Calculated properties

altaite (PbTe)
functional: r2SCAN meta-GGA
E_coh: 3.05 eV per atom
experimental value: cohesive energy = 465 kJ/mol (heats of formation)

kotoite (Mg3(BO3)2)
functional: BLYP
heat of formation: -2.81 eV per atom

tetragonal LiYF4
functional: DFT-LDA
lattice parameter a: 5.063 Å
lattice parameter c: 10.541 Å
experimental value: a = 5.155 Å (scheelite, single crystal)

CeRhAs in Pnma
functional: revTPSS
compression modulus: 119 GPa
experimental value: bulk modulus = 70 GPa (250 K, synchrotron powder XRD in a diamond anvil cell to 2.5 GPa)

monoclinic CrCl3
functional: HSE06 hybrid DFT
spin moment per Cr atom: 2.77 μB
experimental value: CrCl3 (vacancy-ordered CdCl2 type): ordered moment = 3 μB (for Cr)

K3NaSn3Se8 in P4/nbm
functional: r²SCAN+D3
lattice parameter a: 8.103 Å
lattice parameter c: 13.695 Å

hauerite (MnS2)
functional: DFT-LDA
compression modulus: 176 GPa
experimental value: bulk modulus = 76 GPa (hauerite, static compression)

η-AuSn4 in Ccce
functional: LAK
mean atomic volume: 28.1 Å3/atom
experimental value: AuSn4 (Aea2): volume = 24.84 Å³/atom (diffraction)

Nd2Te3 in Pnma
functional: LAK
lattice parameter a: 12.547 Å
lattice parameter b: 4.504 Å
lattice parameter c: 12.352 Å
experimental value: a = 12.186, b = 4.387, c = 11.869 Å (153 K, diffraction, on the paper's own axes)

CsCl-type CsI in Pm-3m
functional: revTPSS
remark: without LO-TO splitting
highest optical phonon frequency at Γ: 54 cm^-1
experimental value: highest zone-centre phonon = 63.71 cm⁻¹ (measured phonon dispersion)

YAG (Y3Al5O12)
functional: BEEF-vdW
longitudinal acoustic velocity (v_L): 8.33 km/s
transverse sound velocity v_t: 4.86 km/s
Debye temperature θ_D: 717 K
experimental value: longitudinal speed of sound = 8.6 km/s (garnet, single crystal), transverse speed of sound = 4.95 km/s, Debye temperature = 747 K (garnet, from elastic constants)

KH3Se2O6 in Pbcn
functional: LAK
heat of formation: -1.12 eV per atom
experimental value: formation enthalpy = -1329.1 kJ/mol (polycrystal, 298.15 K, solution calorimetry)

hcp Sc in P63/mmc
functional: AM05
C33: 106 GPa
C44: 31.7 GPa
C66: 33.7 GPa
experimental value: C33 = 107 GPa (hcp, 300 K), C44 = 27.7 GPa (hcp, single crystal, 298 K), C66 = 26.8 GPa (hcp, single crystal, 298 K)

KCu4AsS4 in P21
functional: HSE06+D3
mean atomic volume: 18.5 Å3/atom
experimental value: volume = 19.65 Å³/atom (293 K, diffraction)

Li in Im-3m
functional: HSE06 hybrid DFT
lattice parameter a: 3.458 Å
experimental value: a = 3.51 Å (bcc, 298 K)

Ni3TeO6 in R3
functional: r²SCAN0
heat of formation: -1.61 eV per atom
experimental value: formation enthalpy = -1265 kJ/mol (powder, 298 K, transpiration vapour pressure)